- tetragonal YTaO4 (P-4m2): DFT-r2SCAN theoretical E_g^dir 3.259 eV [lab value: YTaO4 (C2/c): band gap = 5.0 eV (transmittance)]
- BiSbS3, isolated sheet: DFT-HSE06 theoretical E_g^dir 1.901 eV
- SnSiO4 (P21/c), at 7.5 GPa: DFT (LDA) theoretical E_g^dir 2.179 eV
- orthorhombic ordered Ge0.75Si0.25O2 (Cmmm), +3% biaxial strain in the (001) plane, other dimensions held: HSE06@PBE theoretical E_g^dir 3.530 eV
- tetragonal HfWO5 (I4mm), at 12 GPa: r²SCAN+rVV10 theoretical E_g^dir 2.190 eV
- rhombohedral InS (R3m): DFT (LDA) theoretical E_g^dir 0.608 eV [lab value: InS (Pnnm): smallest direct gap = 2.45 eV (single crystal, 290 K, electroreflectance)]
- rhombohedral ordered Ga0.5Al0.5Sb (R3m), +3.38% shear strain between [1-100] and [11-20]: PBE0@PBE theoretical E_g^dir 1.361 eV
- SnGe3Si2N8 (Pm), +0.8% uniaxial strain along [100]: HSE06@PBE theoretical E_g^dir 3.625 eV
- willemite-II Si3N4: DFT (LDA) theoretical E_g^dir 4.067 eV [lab value: Si3N4 (Fd-3m): band gap = 4.85 eV (powder, soft X-ray emission and absorption)]
- 2H-SiC (P63mc): HSE06@PBE theoretical E_g^dir 5.078 eV [lab value: SiC (cubic, F-43m): smallest direct gap = 6.0 eV (300 K)]
- InAl2PAs2 (Imm2), on the lattice of GaAl2PAs2: HSE06@PBE theoretical E_g^dir 2.481 eV
- ordered Sb2Se1.5Te1.5, isolated sheet, +0.75% uniaxial strain along a shortest lattice vector: HSE06@PBE theoretical E_g^dir 1.247 eV
- ordered GaSe0.5S0.5, isolated sheet, +2% uniaxial strain along a shortest lattice vector, other dimensions held: DFT-HSE06 theoretical E_g^dir 2.806 eV
- hexagonal AlB7As8 (P-6m2): HSE06@PBE theoretical E_g^dir 1.001 eV
- LaLuF6 (P2/m): PBE0 theoretical E_g^dir 9.921 eV
- tetragonal SrTiO3 (P4mm), at 10 GPa: GW (G0W0@LDA) theoretical E_g^dir 3.876 eV [lab value: SrTiO3 (cubic perovskite) at ambient pressure: smallest direct gap = 3.75 eV (298 K, Gamma-Gamma)]